* Fe6Co2Pt3Ni in Amm2: PBEsol computed band gap 0.0 eV
* V2NbGe2 in P4/mbm: MACE-MPA-0 (machine-learned potential) elastic constant C44 108.8 GPa, Poisson's ratio (Hill average) 0.274, longitudinal speed of sound in a polycrystal 6.466 km/s, transverse speed of sound in a polycrystal 3.606 km/s, elastic Debye temperature 485.0 K
* Ni5Cu in P-6m2: SevenNet-0 (machine-learned potential) shear modulus (Hill average) 68.80 GPa, Young's modulus (Hill average) 184.2 GPa, elastic constant C11 297.4 GPa, elastic constant C12 160.7 GPa, elastic constant C13 118.5 GPa, elastic constant C33 323.3 GPa
* rock-salt ZrN in Fm-3m: r²SCAN volume 12 Å³ per atom [experiment: volume 11.99 Å³/atom (diffraction)]
* Cs2InF5 in P4/mmm: DD-RSH-CAM computed band gap 11.1 eV
* C2HgN2Te2 in C2/m: r2SCAN+D3(BJ) formation energy 0.4 eV per atom
* HfZrNbSe6 in P3m1: LDA density of states within about 0.2 eV of the Fermi level 0.889 states/eV per atom
* HfMo2Si2C5 in P3m1: LDA computed band gap 0.0 eV